Simulation summary

Cs₂Ag₂MnTe₄ [I4̄m2, tetragonal] was studied in r²SCAN+rVV10, where its volume equals 33.3 Å³/atom.
Within r2SCAN, LiPt4Zn3 [Pmmm] is found to have a volume of 13.9 Å³/atom.
Ca₆CuPb₂P [P2₁/c, monoclinic] was studied in PBE, where its volume equals 31.8 Å³/atom.
Mn₂SiON₂ [Cmc2₁, orthorhombic] was studied in r²SCAN+rVV10, where its volume equals 11.4 Å³/atom.
Within PBE0, Hg3ZrF10 [Cmcm] is found to have a volume of 13.0 Å³/atom.
LiErS₂ [P6₃/mmc, hexagonal] was studied in rev-vdW-DF2, where its volume equals 20.4 Å³/atom.
ScNiRhSi₃ [I4/mmm, tetragonal] was studied in r2SCAN, where its volume equals 14.8 Å³/atom.
Within r2SCAN, LiCuFe₂Se₄ [Fmm2, orthorhombic] is found to have a volume of 22.8 Å³/atom.
Within r2SCAN, ScBeC₂ [P4/nmm, tetragonal] is found to have a volume of 9.4 Å³/atom.
Within HSE06, Li₂GeN₂ [P3̄m1, trigonal] is found to have a volume of 8.4 Å³/atom.
Rb2PH2 [Cm] was studied in r2SCAN, where its volume equals 27.0 Å³/atom.
Within r²SCAN+rVV10, orthorhombic BaVS₃ [Cmc2₁, orthorhombic] is found to have a volume of 22.4 Å³/atom. In the lab, it shows a volume of 21.73 Å³/atom (diffraction).
Within r²SCAN+rVV10, Tl₂HgTe₂ [Ibam, orthorhombic] is found to have a volume of 35.2 Å³/atom.
Rb2PbF6 [Fm-3m] was studied in r²SCAN+rVV10, where its volume equals 18.1 Å³/atom.
NaCl-type ThS was studied in r2SCAN, where its volume equals 23.4 Å³/atom. In experiments on it, the volume is 22.93 Å³/atom (diffraction).
BaCu₂SnS₄ [Ama2, orthorhombic] was studied in r2SCAN, where its volume equals 23.4 Å³/atom.